Calculated properties

According to DFT (PBE), brunogeierite (Fe₂GeO₄) (external pressure of 3 GPa) has a near-Fermi-level density of states (DOS, window half-width ≈ 0.4 eV) of 0.472 states/eV per atom, a spin polarisation near the Fermi level of -98.87 % and a largest atomic spin magnetic moment of 3.401 μ_B. In experiments on Fe2GeO4 (Fd-3m), the ordered moment is 3 μB (for Fe, give or take 0.1, in a non-coplanar order with six propagation vectors, by neutron diffraction, on a single crystal).